compound; space group; case; experiment; method; average volume per atom [A^3/atom]
Pb2STe; Fddd; chemically ordered, I-4m2; -; HSE06; 31
Sc2RuCu; Fm-3m; -; -; HISS; 17
MgMnRu4Ga2; P4/mmm; pressurized to 7.5 GPa; -; PBEsol; 13
PtNiAl2; P4/mmm; -; -; HSE06; 13
LaPtSi2; Cmcm; -; -; HSE06; 19
VMoNi14; Imm2; -; -; r2SCAN; 11
InGa6As3Sb4; R3m; -; -; PBEsol; 27
Y3CuSe6; P-1; -; -; LDA; 23
RuCo2Ni2Si10; R3m; pressurized to 3 GPa; -; PBEsol; 13
Bi2WO6; Aea2; -; Bi2WO6 (Pca21): volume = 13.53 Å³/atom (296 K, diffraction); r2SCAN; 14
Bi2Sb4SeTe8; Cm; (001) in-plane biaxial strain of +1.2%; -; MACE-MPA-0+D3(BJ) (machine-learned potential); 32
B2Al5As4Bi3; R3m; pressurized to 2 GPa; -; r2SCAN; 23
Ba2Pd6GaAs; R-3m; -; -; r2SCAN; 22
MgY2Ni9; R3m; (10-10) in-plane biaxial strain of -1.5%; -; SevenNet-0 (machine-learned potential); 14
Cu5Zn4Sn; P4/mmm; -; -; PBEsol; 13
HfNbO4; Pc; -; -; PBEsol; 11
YPdAl5; P4/mmm; +1% uniaxial strain parallel to [100]; -; HISS+SOC; 18
Ba2MnZnO2SeS; P3m1; AFM stacking of FM (0001) layers; -; PBEsol; 22
Sc4Mn2Fe2Si3Ge; Pm; (010) in-plane biaxial strain of +3%; -; r2SCAN; 17
Sr3Ca3As4Bi2; P-62m; -; -; PET-OMAD-S+D3(BJ) (machine-learned potential); 29
TlGaSeTe; P-6m2; -; -; rev-vdW-DF2; 30
C3H3N7S3; P-1; -; -; r2SCAN+D3(BJ); 14
In4GaP2Sb3; C2; -; -; r2SCAN; 24
Ti2Fe2Ir2SnAl; P-4m2; -3% uniaxial strain along [110]; -; PBEsol; 14